MnPTe3, sheet by DFT-LDA => N(E) within ~0.2 eV of E_F 0.913 states/eV per atom, spin polarisation near the Fermi level -55.31 %
rock-salt ZrC (Fm-3m) by r2SCAN meta-GGA => N(E) within ~0.2 eV of E_F 0.132 states/eV per atom
monoclinic Sc5N4P (C2/m), uniaxial strain ∥ [010]: -1.5% by DFT-LDA => N(E) within ~0.2 eV of E_F 0.086 states/eV per atom
RuNiCu (P3m1), on the lattice of CoNiCu by LAK => N(E) within ~0.2 eV of E_F 0.977 states/eV per atom, Fermi velocity averaged over the Fermi surface 3.449 10⁵ m/s
orthorhombic NbTaSi2 (Pmm2), uniaxial strain ∥ [001]: -1% by DFT (PBE) => N(E) within ~0.2 eV of E_F 0.391 states/eV per atom, Fermi velocity averaged over the Fermi surface 6.721 10⁵ m/s, E_strain 0.762 meV/atom, axial stress under uniaxial loading (tensile positive) -1.574 GPa
cubic Mn (Im-3m) by r2SCAN meta-GGA => N(E) within ~0.2 eV of E_F 1.864 states/eV per atom, Fermi velocity averaged over the Fermi surface 2.407 10⁵ m/s, spin polarisation near the Fermi level 78.46 %, highest spin magnetic moment among all atomic sites 1.181 Bohr magnetons; vs measured: Mn (I-43m): ordered moment 0.2 μB (for Mn)
tetragonal RuNiPt2 (P4/mmm) by DFT (PBEsol) => N(E) within ~0.2 eV of E_F 1.425 states/eV per atom, Fermi velocity averaged over the Fermi surface 2.536 10⁵ m/s, spin polarisation near the Fermi level -20.09 %, highest spin magnetic moment among all atomic sites 0.313 Bohr magnetons
NbCoNiAl (P4mm) by r2SCAN meta-GGA => N(E) within ~0.2 eV of E_F 0.579 states/eV per atom, Fermi velocity averaged over the Fermi surface 3.865 10⁵ m/s, spin polarisation near the Fermi level -3.92 %, highest spin magnetic moment among all atomic sites 0.413 Bohr magnetons